formula; symmetry; system; method; remark; result; measured
Ti3Nb3C4N2; P4mm; -; DFT (PBEsol); -; compression modulus 302 GPa; -
BaLaCuSe3; Cmcm; -; PBEsol0; -; volume per atom 27.1 Å^3/atom; -
Sr2CaIn2As4; C2/m; -; DFT (PBEsol); -; volume per atom 27.2 Å^3/atom; -
ordered AlP0.75As0.25; Amm2; -; WC; doubtful: it includes the strain energy of another functional's geometry; formation enthalpy -0.56 eV per atom; -
InAl3Sb2As2; P3m1; -; r2SCAN meta-GGA; -; "lowest optical phonon frequency at Γ (imaginary shown as negative) 34.87 cm^-1; orientation-averaged phonon thermal conductivity at 300 K 15.79 W m-1 K-1; lattice thermal conductivity perpendicular to the c axis at 300 K 19.45 W m-1 K-1; c-axis lattice thermal conductivity at 300 K 8.478 W m-1 K-1; directionally averaged lattice thermal conductivity at 300 K without isotope scattering 15.91 W m-1 K-1"; -
Heusler Co2MnGa; -; -; PET-OMat-S (machine-learned potential); -; formation enthalpy -0.25 eV per atom; formation enthalpy = -120 kJ/mol, or -0.312 eV/atom (powder, 298 K, high-temperature direct synthesis calorimetry)
La2AsTe; P4/mmm; -; DFT (PBEsol); -; formation enthalpy -1.57 eV per atom; -
CsClF6; R-3; -; PBEsol+D3(BJ); -; calculated direct gap E_g,dir 3.440 eV; -
ordered InP0.8Sb0.2; I-4; in the unit cell of In5As4Sb; r2SCAN meta-GGA; -; lowest optical phonon frequency at Γ (imaginary shown as negative) 65.28 cm^-1; -
Ag2Al2SSe3; C2; -; DFT (PBEsol); -; "directional harmonic mean hole mass ⟨1/m_h*⟩⁻¹ 0.419 m_e; arithmetic mean of the Voigt and Reuss shear moduli 17.45 GPa; VRH Young's modulus 46.70 GPa; polycrystalline Poisson's ratio ν (Hill average) 0.338; longitudinal sound velocity v_l (polycrystalline) 3.836 km s⁻¹"; -
BSeCl; Amm2; under uniaxial strain of +2% in the [010] direction, other dimensions fixed; r²SCAN+D3(BJ); -; calculated E_gap 2.30 eV; -
ScGaAlN3; Imm2; -1.5% uniaxial strain along [010]; DFT (PBEsol); -; "longest N–neighbour distance in the first coordination sphere 2.202 Å; ⟨ε_⊥⟩ 0.429 %"; -